PBE run on In2NAs (space group R3m), +1% biaxial strain in the (11-20) plane finished: theoretical VBM–CBM gap = 0.00 eV
PET-OMat-S (machine-learned potential) run on Ni6SiSe2 (space group No. 107) finished: atomic volume = 13.0 Å³/atom
PET-OMat-S (machine-learned potential) run on CeB2C2 (space group P4/mbm) finished: atomic volume = 10.8 Å³/atom; vs measured: volume = 11.19 Å³/atom (diffraction)
HSE06@PBE run on La4N2S3 (space group No. 58) finished: theoretical direct band gap = 2.665 eV
PET-MAD-S 1.6 (machine-learned potential) run on ordered Hf0.25Zr0.75N (space group No. 12), -1% uniaxial strain along [100] finished: energy relative to the unstrained structure = 0.969 meV atom⁻¹, σ (uniaxial, tension positive) = -2.576 GPa
rSCAN run on ordered In0.5Ga0.5Te, 2D slab (remark: doubtful) finished: hole eff. mass (directional harmonic avg.) = 0.261 m₀
rev-vdW-DF2 run on WTi3Se2Te6 (space group No. 156) finished: heat of formation = -0.55 eV/atom
PBEsol run on WMo2N3 (space group No. 12) finished: N(E) within ~0.4 eV of EF = 0.452 states/eV per atom, isotropic shear modulus μ (Hill approximation) = 244.3 GPa, aggregate Young's modulus Y (VRH) = 606.8 GPa
PBEsol run on BaSrRu2O6 (space group No. 225), -1% biaxial strain in the (111) plane finished: total magnetic moment per atom = 0.30 μB/atom
r2SCAN run on Nb3V3As2 (space group No. 155), +1.6% uniaxial strain along [11-20], other dimensions held (remark: doubtful) finished: N(E) within ~0.2 eV of EF = 0.502 states/eV per atom
SCAN run on FeCo3 (space group No. 65) finished: N(E) within ~0.2 eV of EF = 0.548 states/eV per atom, Fermi-surface average of vF = 4.354 10⁵ m/s, spin polarization P close to the Fermi level = -51.10 %, maximum site-projected spin moment = 2.839 μB
PW91 run on EuNaInHg (space group P4/nmm) finished: total magnetic moment per atom = 1.78 μB/atom
PBE run on Ba2ZrHfO6 (space group Fm-3m) finished: atomic volume = 15.0 Å³/atom
PBE run on SnCdSSe (space group No. 160), on the lattice of SnGeSSe finished: theoretical VBM–CBM gap = 0.20 eV
PBEsol run on NaCuH2O2 (space group No. 5) finished: a = 6.810 Å, unit cell dimension b = 5.728 Å, c-axis lattice parameter = 3.456 Å, crystal density = 3.085 g/cm^3, ⟨dNN⟩ = 1.351 Å, interaxial angle β in the conventional cell = 105.7 deg
LDA run on Sr2AlNbO6 (space group No. 123), -1% biaxial strain in the (100) plane (remark: doubtful) finished: hole eff. mass (directional harmonic avg.) = 1.216 m₀
PBE run on Tb4Ni13C4 (space group Cmmm) finished: atomic volume = 12.9 Å³/atom
LDA run on CsKMoF6 (space group No. 216), +0.8% uniaxial strain along [111] finished: atomic volume = 16.9 Å³/atom
LDA run on KNbO3 (space group Pm-3m), on the lattice of AgNbO3 (remark: without LO-TO splitting) finished: maximum zone-center phonon frequency (no LO-TO splitting) = 563 cm⁻¹; vs measured: unstrained KNbO3 (cubic, Pm-3m): highest zone-centre phonon = 826 cm⁻¹ (710 K, LO3 mode, IR reflectance)
PBE run on NbV2O6 (space group No. 164) finished: spin polarization P close to the Fermi level = 100 %
PBEsol run on MnO (space group No. 131) (remark: not the ground state) finished: atomic volume = 10.9 Å³/atom; vs measured: MnO (Fm-3m): volume = 10.96 Å³/atom (diffraction)
PBE run on Ag9InSnSb (space group No. 99) finished: atomic volume = 19.4 Å³/atom
GFN1-xTB (tight binding) run on wurtzite InP (space group P63mc), +1.5% uniaxial strain along [0001] finished: lowest ω_opt(Γ) (< 0 if imaginary) = 47.86 cm⁻¹
PBEsol run on ordered Sn0.2Si0.3Ge0.5 (space group No. 119), -1.6% uniaxial strain along [110] finished: average strain perpendicular to the loading direction = 0.480 %